{"formula": "orthorhombic BLiS3", "sg": "Pnma", "xc": "G0W0 with the Bethe-Salpeter equation (from r2SCAN)", "remark": "estimated for the indirect exciton, with the direct one at 2.71 eV", "computed optical gap by G0W0 and the Bethe-Salpeter equation [eV]": 2.51}
{"formula": "NaInGeSe4", "sg": "P21/c", "xc": "G0W0 with the Wannier-Mott model (from r2SCAN)", "remark": "with the binding by the Wannier-Mott model", "computed optical gap by G0W0 and the Bethe-Salpeter equation [eV]": 2.82, "energy of the lowest direct exciton by G0W0 and the Bethe-Salpeter equation [eV]": 2.82}
{"formula": "orthorhombic AlN2Y", "sg": "Pmc21", "xc": "G0W0 with the Wannier-Mott model (from r2SCAN)", "remark": "estimated for the indirect exciton, with the direct one at 3.42 eV, and with the binding by the Wannier-Mott model", "computed optical gap by G0W0 and the Bethe-Salpeter equation [eV]": 2.76}
{"formula": "cubic ordered Mg0.75Zn0.25Se", "sg": "P-43m", "xc": "G0W0 with the Wannier-Mott model (from r2SCAN)", "remark": "with the binding by the Wannier-Mott model", "computed optical gap by G0W0 and the Bethe-Salpeter equation [eV]": 3.92, "energy of the lowest direct exciton by G0W0 and the Bethe-Salpeter equation [eV]": 3.92}
{"formula": "tetragonal GeIn2Se", "sg": "I-42d", "xc": "G0W0 with the Wannier-Mott model (from r2SCAN)", "remark": "with the binding by the Wannier-Mott model", "computed optical gap by G0W0 and the Bethe-Salpeter equation [eV]": 0.39, "energy of the lowest direct exciton by G0W0 and the Bethe-Salpeter equation [eV]": 0.39}
{"formula": "trigonal KO8ScW2", "sg": "P-3m1", "xc": "G0W0 with the Bethe-Salpeter equation (from r2SCAN)", "computed optical gap by G0W0 and the Bethe-Salpeter equation [eV]": 5.23, "energy of the lowest direct exciton by G0W0 and the Bethe-Salpeter equation [eV]": 5.26, "computed binding energy of the exciton that the optical gap counts [eV]": 1.78}
{"formula": "MgZn3Se4", "sg": "I-42m", "xc": "G0W0 with the Wannier-Mott model (from r2SCAN)", "remark": "with the binding by the Wannier-Mott model", "computed optical gap by G0W0 and the Bethe-Salpeter equation [eV]": 3.11, "energy of the lowest direct exciton by G0W0 and the Bethe-Salpeter equation [eV]": 3.11}
{"formula": "hexagonal GaI3O9", "sg": "P63", "xc": "G0W0 with the Bethe-Salpeter equation (from r2SCAN)", "computed optical gap by G0W0 and the Bethe-Salpeter equation [eV]": 4.69, "energy of the lowest direct exciton by G0W0 and the Bethe-Salpeter equation [eV]": 4.75, "computed binding energy of the exciton that the optical gap counts [eV]": 0.98, "lab value": "optical gap = 3.94 eV (at an unstated temperature, by optical measurement)"}